Computed values

1. YCa₃ (space group P4/nmm), neutral missing Y atom, 32-atom host supercell: GAM density of states within about 0.4 eV of the Fermi energy 1.302 states/eV per atom
2. Fe₂NaK₃O₈ (space group P3̄m1), substitutional Rh on the Fe site, site fraction 1/6: DD-RSH-CAM largest atomic spin magnetic moment 3.096 Bohr magnetons
3. PdRb₂F₂Cl₂ (space group Cmmm), neutral Cl interstitial, 28-atom host supercell, chemical potentials taken from the elemental phases: MACE-MPA-0 (machine-learned potential) E_f 0.00 eV
4. beta-NaN₃(101̄0) slab, film thickness 10.5 Å: PBEsol electron affinity (EA) 2.42 eV
5. LuPtSn (space group P-62m), (10-10) surface, 19.1 Å film: r²SCAN surface energy per unit area 1.43 J/m2
6. CuBa₂HgO₄ (space group P4/mmm), neutral Hg on the Ba site, 32-atom host supercell: r²SCAN mean outward NN displacement Δr around the defect -0.002 Å, greatest distance moved by any host atom 0.054 Å
7. In₄SnMgS₈ (space group R3m), substitutional Si on the In site (4-fold site), site fraction 1/8: r²SCAN density of states within about 0.4 eV of the Fermi energy 0.160 states/eV per atom
8. Pt₃Mn(0001) slab (space group P6₃/mmc), film thickness 9.0 Å: HSEsol magnetization M 1.32 Bohr magnetons per atom
9. AgPt₆Ir (space group P4/mmm): PET-OMat-S (machine-learned potential) mean atomic volume 15.7 Å³ per atom
10. Ga₃Au₄La (space group P4/mmm), substitutional Cd on the Ga site (5-fold site), site fraction 1/12: r²SCAN a-axis lattice constant 4.517 Å, cell parameter along the c axis 7.994 Å, average nearest-neighbor distance at the 5-coordinate dopant site 2.751 Å, change in cell volume per atom 1.228 %
11. Al₇GaN₄P₄ (space group Cm), neutral missing N atom (site 1 of 4), 48-atom host supercell: HSE06 (remark: doubtful: the moment doesn't fit the electron count, so bands are partly filled on this k-mesh) computed widest DOS gap near the Fermi level EF 0.227 eV, computed E_LUMO − E_HOMO 0.000 eV, net spin magnetization integrated over the cell 2 Bohr magnetons, largest atomic spin magnetic moment 0.077 Bohr magnetons
12. Ni₅AsTe₂, two-dimensional crystal: r²SCAN (remark: doubtful: the cell's symmetry or starting geometry may have kept it from a lower structure) a-axis lattice constant 3.727 Å, separation of the outermost nuclei along the surface normal 6.526 Å
13. Mo₃CrC₂ (space group Fmm2): r²SCAN average distance from Mo to its 4 nearest neighbors 2.279 Å
14. SnGe5Te6 (space group Pm), neutral Ge vacancy (site 3 of 3), 24-atom cell, from the pure elements: SOGGA11 (remark: doubtful: it includes the strain energy of another functional's geometry) E_f 0.75 eV
15. Fe₅La₃O₁₂ garnet, substitutional Ca on the La site, site fraction 1/12: r²SCAN net spin magnetization integrated over the cell 99 Bohr magnetons, largest atomic spin magnetic moment 4.114 Bohr magnetons
16. Ga7AlTe4Se4 (space group P3m1), Pb substituting for Ga (site 5 of 7), 1 in 21: r²SCAN+rVV10 (remark: doubtful) net spin magnetization integrated over the cell 0.250 Bohr magnetons, largest atomic spin magnetic moment 0.041 Bohr magnetons
17. BiAuSr₂(110) slab (space group Fm3̄m), film thickness 5.6 Å: HSE06 computed E_gap 0.56 eV
18. InNH₅OF₄ (space group P1̄), neutral missing H atom (site 2 of 5), 24-atom host supercell: GW (G₀W₀@r²SCAN) computed E_LUMO − E_HOMO 5.491 eV
19. SnGaZr₄N₂ (space group P6̄m2), neutral Ga on the Zr site (site 1 of 2), 32-atom host supercell: r²SCAN density of states within about 0.4 eV of the Fermi energy 0.397 states/eV per atom
20. Ti2TaNi2Al5 (space group P4/mbm), (101) surface, 7.1 Å film: r²SCAN workfunction 4.06 eV
21. Mo₃Ti₂Si₄(010) slab (space group P2₁/c), film thickness 13.2 Å: PBEsol density of states within about 0.2 eV of the Fermi energy 0.677 states/eV per atom
22. K2NaBP2 (space group C2/m): PBEsol mean atomic volume 26.3 Å³ per atom [lab value: volume 27.16 Å³/atom (diffraction)]
23. SnO (space group Pca2₁), two-dimensional crystal, layer count 1: rVV10 cleavage energy 0.40 J/m2
24. PtCs₂H₄(100) slab (space group P4₂/mnm), film thickness 6.1 Å: HSE06 computed E_gap 3.99 eV